hexagonal Ag$_3$In$_3$Mg$_2$ (space group P$\bar{6}$m2); LDA; formation energy per atom -0.1 eV atom⁻¹
orthorhombic Ge$_3$Ni$_2$PdTaTi$_2$ (space group Amm2), +1.5% biaxial strain in the (001) plane; rSCAN (remark: doubtful: the average over energy may be far from the value at the Fermi level itself, and can even change the other way); D(E) averaged from about 0.2 eV below to about 0.2 eV above E$_F$ 0.478 states/eV per atom
B2 cobalt monoaluminide (space group Pm$\bar{3}$m), at 5 GPa; PBE; a-axis lattice constant 2.826 Å; mass per unit volume 6.320 g/cm^3; ⟨d$_{NN}$⟩ 2.448 Å; shortest bond length from Co to its first coordination sphere 2.448 Å; distance from Co to its farthest first-shell neighbor 2.448 Å; volume change -2.602 %; vs observed: CoAl (Pm-3m) at ambient pressure: a = 2.86 Å; CoAl (Pm-3m) at ambient pressure: density 6.04 g/cm³
trigonal ordered Cd$_{0.5}$Hg$_{0.25}$Zn$_{0.25}$S (space group P3m1), P3m1 order with 30% unlike pairs; Stillinger-Weber (force field); elastic stiffness constant C$_{44}$ 30.47 GPa; maximum phonon frequency at Γ (simulation cell) 441.6 cm⁻¹; ΔE relative to the P3m1 ordered structure (40% unlike pairs) -0.230 meV atom⁻¹
monoclinic C$_2$TaW (space group C2/m), -2.25% biaxial strain in the (001) plane; r2SCAN; D(E) averaged from about 0.2 eV below to about 0.2 eV above E$_F$ 0.338 states/eV per atom
HfNbGe2 (space group R-3m); PBEsol; D(E) averaged from about 0.2 eV below to about 0.2 eV above E$_F$ 0.575 states/eV per atom; average Fermi velocity 3.952 10⁵ m/s
cubic OPbSe (space group P2$_1$3); PBE; atomic volume 21 Å³ per atom
simple cubic elemental antimony; PBEsol; a-axis lattice constant 3.054 Å; mass per unit volume 7.098 g/cm^3; ⟨d$_{NN}$⟩ 3.054 Å; vs observed: a = 3.16 Å (diffraction); Sb (R-3m): density 6.7 g/cm³ (cast)
tetragonal Ag$_2$LaLi (space group P4/mmm), +0.8% uniaxial strain along [110]; PBEsol; a-axis lattice constant 5.204 Å; unit-cell edge length c 3.301 Å; mass per unit volume 6.718 g/cm^3; ⟨d$_{NN}$⟩ 3.081 Å; shortest bond length from La to its first coordination sphere 3.081 Å; distance from La to its farthest first-shell neighbor 3.702 Å
monoclinic PtS$_4$Ti (space group C2/m); r2SCAN; hole conductivity effective mass (directional harmonic mean) 0.834 mₑ
monoclinic Fe$_2$Mn (space group C2/m), -1.5% uniaxial strain along [100]; PBEsol (remark: doubtful); D(E) averaged from about 0.4 eV below to about 0.4 eV above E$_F$ 1.183 states/eV per atom; maximum local spin moment 1.339 μ_B; total energy per atom referenced to zero strain 2.954 meV atom⁻¹; uniaxial stress (+ tensile, − compressive) -5.883 GPa
L10 FeNi (space group P4/mmm), +1.5% uniaxial strain along [001]; LDA; lowest zone-center optical phonon frequency (negative if imaginary) 209.0 cm⁻¹
InGaSSe, sheet, -0.5% biaxial strain in its plane; MS2 (remark: doubtful); CBM depth below vacuum 4.2 eV
orthorhombic C$_7$Ta$_6$V (space group Immm); r2SCAN; atomic volume 11 Å³ per atom
Sr2HfZrO6 (space group Pmm2), on the lattice of Sr2HfTiO6; PBE; effective mass of electrons 0.60 mₑ
cubic ZrI$_4$ (zirconium(IV) iodide) (space group P$\bar{4}$3m), -1% biaxial strain in the (001) plane; PBE0@PBE; computed bandgap energy 4.3 eV